Simulation summary

Q: What does CAM-B3LYP give for GaOsNbBe (F-43m)?
A: The volume is 13.9 Å³ per atom.

Q: What does WC give for CdMgSe2 (P4/mmm)?
A: The volume is 21.9 Å³ per atom.

Q: What does r2SCAN+D4 give for Ca2SrBaO2Te2 (P3m1)?
A: The volume is 29.3 Å³ per atom.

Q: What does PET-MAD-S 1.6 (machine-learned potential) give for In5GaAs6 (P3m1)?
A: The volume is 27.5 Å³ per atom.

Q: What does MS1 give for YSe2 (C2/m)?
A: The volume is 27.0 Å³ per atom.

Q: What does r2SCAN give for AlInLi2SeS3 (P1) (ε_biax = -1.6% in the (001) plane)?
A: The volume is 21.8 Å³ per atom.

Task: estimate the PBEsol result for Mg2Cd3Se5 (R3m).
Answer: volume 27.3 Å³ per atom

Q: What does PET-OMat-S (machine-learned potential) give for Pt4Ni (C2/m)?
A: The volume is 14.8 Å³ per atom.

Task: estimate the PET-OMAD-S (machine-learned potential) result for CaMoO4 (P4/nbm).
Answer: volume 12.6 Å³ per atom
In experiments on CaMoO4 (I41/a), the volume is 12.98 Å³/atom (diffraction).

Q: What does AM05 give for CuSb2 (Pnnm)?
A: The volume is 22.5 Å³ per atom.

Task: estimate the r2SCAN result for zinc-blende ZnS (uniaxial strain ε = +1% along [001]).
Answer: volume 19.6 Å³ per atom
Measurements on unstrained ZnS (F-43m) find a volume of 19.84 Å³/atom (diffraction).

Q: What does LDA give for In2Zn3O6 (R3m) (ε_biax = +3% in the (0001) plane)?
A: The volume is 12.8 Å³ per atom.

Q: What does MS-B86bl give for Mo2N (Pmmn)?
A: The volume is 12.0 Å³ per atom.
Measurements on Mo2N (I41/amd) find a volume of 11.76 Å³/atom (diffraction).

Task: estimate the PBEsol result for CoRuVSi3 (R3m) (at 3 gigapascals).
Answer: volume 13.6 Å³ per atom

Task: estimate the PET-MAD-S 1.6 (machine-learned potential) result for B3PAsSb (P3m1) (at 8 GPa).
Answer: volume 13.7 Å³ per atom

Q: What does r2SCAN+rVV10 give for Mo3V (Fm-3m)?
A: The volume is 15.0 Å³ per atom.

Task: estimate the r2SCAN result for In3Al3SbAs5 (Cm).
Answer: volume 27.1 Å³ per atom

Task: estimate the HSE03 result for Fe3WSi2 (P4/mmm).
Answer: volume 10.9 Å³ per atom

Q: What does PET-MAD-S 1.6 (machine-learned potential) give for YFrTe2 (P6_3/mmc)?
A: The volume is 40.5 Å³ per atom.

Q: What does MACE-MPA-0 (machine-learned potential) give for Zn5AlV2 (C222)?
A: The volume is 14.5 Å³ per atom.

Task: estimate the r2SCAN+rVV10+SOC result for WCs2O2S2 (C2/c).
Answer: volume 27.7 Å³ per atom

Task: estimate the PBEsol result for AlBP2 (Pmn2_1) (uniaxial strain ε = +1.5% along [100]).
Answer: volume 15.7 Å³ per atom

Task: estimate the r2SCAN+rVV10 result for Cr2VTi3N6 (C2/m).
Answer: volume 9.2 Å³ per atom

Q: What does SOGGA give for TiRuGe (P-62m)?
A: The volume is 14.6 Å³ per atom.

Task: estimate the PBEsol result for GaAl3N4 (C2/m) (at 8 GPa).
Answer: volume 8.3 Å³ per atom

Q: What does r2SCAN+SOC give for 9R-BaRuO3 (R-3m) (-0.8% uniaxial strain along [0001])?
A: The volume is 13.7 Å³ per atom.
Experimentally, unstrained BaRuO3 (R-3m) has a volume of 13.78 Å³/atom (diffraction).

Q: What does OFR2 give for Mg2SrN2 (P-3m1) (uniaxial strain ε = -1.5% along [1-100])?
A: The volume is 14.1 Å³ per atom.

Q: What does PBEsol give for Zn4CdTe4S (I-4)?
A: The volume is 27.0 Å³ per atom.

Q: What does r2SCAN+rVV10 give for Si2SnGe (Cc)?
A: The volume is 23.8 Å³ per atom.

Task: estimate the PBEsol result for Sn2Ni5MnN2 (I4/mmm).
Answer: volume 11.5 Å³ per atom

Task: estimate the PBEsol result for In2AlSb3 (Cm).
Answer: volume 32.7 Å³ per atom

Q: What does r2SCAN give for SnNi2Ge3 (Pn-3m)?
A: The volume is 16.6 Å³ per atom.